DFT results

We ran PET-OMat-S (machine-learned potential) on Ir2PtNiSi4 (Pm) and found that its shear modulus (Hill average) is 81.61 GPa and its Young's modulus (Hill average) is 213.9 GPa.
We ran PET-OMAD-S (machine-learned potential) on AuCu2I3 (P3m1) and found that its shear modulus (Hill average) is 12.21 GPa, its Young's modulus (Hill average) is 33.68 GPa, its elastic constant C11 is 59.03 GPa, its elastic constant C12 is 36.93 GPa, its elastic constant C13 is 37.05 GPa and its elastic constant C33 is 82.24 GPa.
When wurtzite InN (P63mc) is calculated with GFN1-xTB (tight binding), the shear modulus (Hill average) is 28.56 GPa, the Young's modulus (Hill average) is 76.24 GPa, the elastic constant C11 is 118.8 GPa, the elastic constant C12 is 57.00 GPa, the elastic constant C13 is 52.36 GPa and the elastic constant C33 is 131.1 GPa. When it is measured, the C12 is 104 GPa (298 K). When InN (P63mc) is measured, the C11 is 225 GPa (film, grazing-incidence inelastic x-ray scattering), the C13 is 108 GPa (film, grazing-incidence inelastic x-ray scattering) and the C33 is 265 GPa (film, grazing-incidence inelastic x-ray scattering).
We ran SevenNet-l3i5 (machine-learned potential) on ζ-CrZn13 and found that its shear modulus (Hill average) is 21.08 GPa, its Young's modulus (Hill average) is 58.12 GPa, its Poisson's ratio (Hill average) is 0.379, its longitudinal speed of sound in a polycrystal is 3.878 km/s, its transverse speed of sound in a polycrystal is 1.715 km/s and its elastic Debye temperature is 234.1 K.
We ran PBE on Hf2Ge2PI (P4mm) (in the Hf2Si2PI lattice) and found that its shear modulus (Hill average) is 51.46 GPa, its Young's modulus (Hill average) is 123.8 GPa, its elastic constant C11 is 214.0 GPa, its elastic constant C12 is 68.09 GPa, its elastic constant C13 is 38.23 GPa and its elastic constant C33 is 55.49 GPa.
We ran rigid-ion Morse (force field) on Ca2ZrTiO6 (P4mm) (remark: doubtful: it relaxed to a cell whose proportions differ from the given one's by over 8%) and found that its shear modulus (Hill average) is 101.4 GPa, its Young's modulus (Hill average) is 256.2 GPa, its elastic constant C11 is 372.3 GPa, its elastic constant C12 is 80.08 GPa, its elastic constant C13 is 87.52 GPa and its elastic constant C33 is 370.4 GPa.
When Zr4AlCd (P-6m2) is calculated with PET-OMAD-S (machine-learned potential), the shear modulus (Hill average) is 38.75 GPa, the Young's modulus (Hill average) is 102.6 GPa, the elastic constant C11 is 154.2 GPa, the elastic constant C12 is 92.34 GPa, the elastic constant C13 is 51.50 GPa and the elastic constant C33 is 172.7 GPa.
When Ta2S5 (C2/m) is calculated with RPBE, the shear modulus (Hill average) is 13.35 GPa, the Young's modulus (Hill average) is 34.67 GPa, the Poisson's ratio (Hill average) is 0.299, the longitudinal speed of sound in a polycrystal is 3.468 km/s, the transverse speed of sound in a polycrystal is 1.858 km/s and the elastic Debye temperature is 194.5 K.
We ran SevenNet-l3i5 (machine-learned potential) on YScAl2O6 (P-3m1) and found that its shear modulus (Hill average) is 85.11 GPa, its Young's modulus (Hill average) is 220.4 GPa, its elastic constant C11 is 261.8 GPa, its elastic constant C12 is 125.5 GPa, its elastic constant C13 is 142.6 GPa and its elastic constant C33 is 270.0 GPa.
We ran r²SCAN on Y3InN4 (Pm-3m) (on the lattice of Sc3InN4) and found that its shear modulus (Hill average) is 177.2 GPa, its Young's modulus (Hill average) is 456.6 GPa, its elastic constant C11 is 734.2 GPa, its elastic constant C12 is 172.9 GPa and its elastic constant C44 is 129.1 GPa.
We ran PET-MAD-S 1.6 (machine-learned potential) on YGaN2 (P-4m2) and found that its shear modulus (Hill average) is 42.80 GPa, its Young's modulus (Hill average) is 116.5 GPa, its elastic constant C11 is 236.4 GPa, its elastic constant C12 is 70.63 GPa, its elastic constant C13 is 123.3 GPa and its elastic constant C33 is 156.9 GPa.
We ran SevenNet-0 (machine-learned potential) on L12 MnPt3 (Pm-3m) and found that its shear modulus (Hill average) is 42.59 GPa, its Young's modulus (Hill average) is 120.1 GPa, its elastic constant C11 is 265.2 GPa, its elastic constant C12 is 200.9 GPa and its elastic constant C44 is 51.44 GPa.
When LaBiAl2O6 (P4/mmm) is calculated with SevenNet-0 (machine-learned potential), the shear modulus (Hill average) is 108.1 GPa, the Young's modulus (Hill average) is 274.3 GPa, the elastic constant C11 is 309.8 GPa, the elastic constant C12 is 136.3 GPa, the elastic constant C13 is 138.8 GPa and the elastic constant C33 is 331.9 GPa.
When CoNi2Al (R3m) is calculated with EAM (force field) (remark: doubtful: it relaxed to a cell whose proportions differ from the given one's by over 8%), the shear modulus (Hill average) is 45.40 GPa, the Young's modulus (Hill average) is 120.6 GPa, the elastic constant C11 is 198.2 GPa, the elastic constant C12 is 88.45 GPa, the elastic constant C13 is 68.91 GPa and the elastic constant C33 is 205.8 GPa.
When Th2Zn17 (R-3m) is calculated with MACE-MPA-0 (machine-learned potential), the shear modulus (Hill average) is 48.45 GPa, the Young's modulus (Hill average) is 123.5 GPa, the elastic constant C11 is 155.6 GPa, the elastic constant C12 is 62.21 GPa, the elastic constant C13 is 55.05 GPa and the elastic constant C33 is 166.9 GPa.
We ran LDA on BP (boron phosphide) (P6_3/mmc) and found that its shear modulus (Hill average) is 49.20 GPa, its Young's modulus (Hill average) is 121.4 GPa, its energy relative to the P-6m2 structure is -2.13 meV/atom and its Poisson's ratio (Hill average) is 0.234. As measured, BP (F-43m) has a shear modulus of 136 GPa, a Young's modulus of 324 GPa and a Poisson's ratio of 0.19.
When LiAgSe (F-43m) (on the lattice of LiAgS) is calculated with PBE+D3(BJ), the shear modulus (Hill average) is 13.76 GPa, the Young's modulus (Hill average) is 39.37 GPa, the elastic constant C11 is 111.2 GPa, the elastic constant C12 is 86.03 GPa and the elastic constant C44 is 14.60 GPa.
We ran r²SCAN on SnGe (F-43m) and found that its shear modulus (Hill average) is 36.75 GPa, its Young's modulus (Hill average) is 90.20 GPa, its elastic constant C11 is 89.52 GPa, its elastic constant C12 is 37.89 GPa, its elastic constant C44 is 46.56 GPa and its Poisson's ratio (Hill average) is 0.227.
When HfV2Si6 (C222) is calculated with PET-OMAD-S (machine-learned potential), the shear modulus (Hill average) is 115.6 GPa, the Young's modulus (Hill average) is 279.6 GPa, the Poisson's ratio (Hill average) is 0.209, the longitudinal speed of sound in a polycrystal is 7.188 km/s, the transverse speed of sound in a polycrystal is 4.359 km/s and the elastic Debye temperature is 600.6 K.
We ran PET-OMAD-S (machine-learned potential) on GaAlAsSb (C2/m) and found that its shear modulus (Hill average) is 31.35 GPa, its Young's modulus (Hill average) is 81.67 GPa, its Poisson's ratio (Hill average) is 0.302, its longitudinal speed of sound in a polycrystal is 4.289 km/s, its transverse speed of sound in a polycrystal is 2.283 km/s and its elastic Debye temperature is 278.6 K.
We ran SevenNet-l3i5 (machine-learned potential) on AlNbO4 (aluminium niobate) (P2_1) and found that its shear modulus (Hill average) is 86.73 GPa, its Young's modulus (Hill average) is 227.6 GPa, its Poisson's ratio (Hill average) is 0.312, its longitudinal speed of sound in a polycrystal is 7.981 km/s, its transverse speed of sound in a polycrystal is 4.171 km/s and its elastic Debye temperature is 640.4 K.
When Cd2Zn2S3Se (R3m) is calculated with SevenNet-0+D3(BJ) (machine-learned potential), the shear modulus (Hill average) is 17.31 GPa, the Young's modulus (Hill average) is 47.60 GPa, the elastic constant C11 is 89.76 GPa, the elastic constant C12 is 48.24 GPa, the elastic constant C13 is 46.49 GPa and the elastic constant C33 is 111.3 GPa.
When Au3Cu3Sn2 (P-6m2) is calculated with MACE-MPA-0 (machine-learned potential), the shear modulus (Hill average) is 9.55 GPa, the Young's modulus (Hill average) is 27.67 GPa, the elastic constant C11 is 86.65 GPa, the elastic constant C12 is 83.04 GPa, the elastic constant C13 is 89.44 GPa and the elastic constant C33 is 139.8 GPa.
When 3R graphite (carbon) (relaxed from R-3m polymorph 1) is calculated with rVV10, the shear modulus (Hill average) is 113.0 GPa, the Young's modulus (Hill average) is 273.1 GPa, the elastic constant C11 is 1037 GPa, the elastic constant C12 is 182.0 GPa, the elastic constant C13 is -4.06 GPa and the elastic constant C33 is 42.18 GPa. In the lab, C (diamond, Fd-3m) shows a shear modulus of 535 GPa and a Young's modulus of 1000 GPa (298 K).
We ran PBE on SrHgPI (Pmm2) and found that its shear modulus (Hill average) is 12.77 GPa, its Young's modulus (Hill average) is 31.97 GPa, its Poisson's ratio (Hill average) is 0.252, its longitudinal speed of sound in a polycrystal is 2.721 km/s and its transverse speed of sound in a polycrystal is 1.567 km/s.
We ran rigid-ion Morse (force field) on SnGe2SiO8 (Cmmm) and found that its shear modulus (Hill average) is 149.2 GPa, its Young's modulus (Hill average) is 376.8 GPa, its Poisson's ratio (Hill average) is 0.263, its longitudinal speed of sound in a polycrystal is 8.819 km/s, its transverse speed of sound in a polycrystal is 5.001 km/s and its elastic Debye temperature is 775.1 K.
We ran LDA on B2 ruthenium monosilicide and found that its shear modulus (Hill average) is 122.1 GPa, its Young's modulus (Hill average) is 321.1 GPa and its energy relative to the P213 structure is -8.11 meV/atom.
When IrNi3Si4 (Pmc2_1) is calculated with SevenNet-l3i5 (machine-learned potential), the shear modulus (Hill average) is 49.65 GPa, the Young's modulus (Hill average) is 136.0 GPa, the Poisson's ratio (Hill average) is 0.369, the longitudinal speed of sound in a polycrystal is 5.564 km/s, the transverse speed of sound in a polycrystal is 2.533 km/s and the elastic Debye temperature is 362.6 K.
When Ga6P3As2Sb (Cm) is calculated with GFN1-xTB (tight binding), the shear modulus (Hill average) is 32.55 GPa and the Young's modulus (Hill average) is 83.17 GPa.
We ran PET-MAD-S 1.6 (machine-learned potential) on YSc2N3 (P-3m1) and found that its shear modulus (Hill average) is 144.1 GPa, its Young's modulus (Hill average) is 337.7 GPa, its elastic constant C11 is 355.8 GPa, its elastic constant C12 is 79.00 GPa, its elastic constant C13 is 73.18 GPa and its elastic constant C33 is 381.0 GPa.
When In3GaSe3S (P3m1) is calculated with PET-OMat-S+D3(BJ) (machine-learned potential), the shear modulus (Hill average) is 16.93 GPa, the Young's modulus (Hill average) is 43.03 GPa, the elastic constant C11 is 75.27 GPa, the elastic constant C12 is 27.11 GPa, the elastic constant C13 is 13.60 GPa and the elastic constant C33 is 40.69 GPa.
We ran PET-OMAD-S+D3(BJ) (machine-learned potential) on HgZnSeTe (P3m1) and found that its shear modulus (Hill average) is 11.44 GPa, its Young's modulus (Hill average) is 31.95 GPa, its elastic constant C11 is 59.54 GPa, its elastic constant C12 is 44.89 GPa, its elastic constant C13 is 41.39 GPa and its elastic constant C33 is 95.09 GPa.